Calculated properties

HISS predicts that rhombohedral Sr$_{3}$VBiO$_{8}$ in R3m has a volume of 15.3 Å³ per atom.

HISS gives Ta2RuAl3 in R-3m a volume of 15.1 Å³ per atom.

r2SCAN+SOC gives Hg4SSe3 in Cm a volume of 28.4 Å³ per atom.

GGA-PBEsol predicts that cubic MgScIrSi in F$\bar{4}$3m has a volume of 15.1 Å³ per atom.

HISS predicts that TaZr2Mo5 in I4/mmm has a volume of 17.1 Å³ per atom.

HSE06 hybrid DFT predicts that cubic digold sulfide (Au$_{2}$S) in Pn$\bar{3}$m (at p = 2 GPa) has a volume of 24.2 Å³ per atom. As measured, Au2S (Pn-3m) at ambient pressure has a volume of 21.09 Å³/atom (diffraction).

HSE06 hybrid DFT predicts that orthorhombic NbZr$_{2}$TiN$_{4}$ in Pmm2 has a volume of 10.9 Å³ per atom.

r2SCAN meta-GGA predicts that orthorhombic CaGa$_{2}$Te$_{4}$ in Cccm has a volume of 31.9 Å³ per atom.

GGA-PBEsol predicts that orthorhombic TaW$_{3}$ in Immm ((001) plane strained biaxially by +1%) has a volume of 16.3 Å³ per atom.

MACE-MPA-0 (machine-learned potential) predicts that ScInAl2N4 in P2/m (+2% biaxial strain in the (001) plane) has a volume of 10.7 Å³ per atom.

AM05 predicts that rhombohedral MgZn$_{3}$S$_{2}$Se$_{2}$ in R3m has a volume of 21.8 Å³ per atom.

r2SCAN+D3(BJ) predicts that tetragonal gallium monoarsenide (GaAs) in P4$_{2}$/mnm has a volume of 23.8 Å³ per atom. Measurements on GaAs (F-43m) find a volume of 22.59 Å³/atom (diffraction).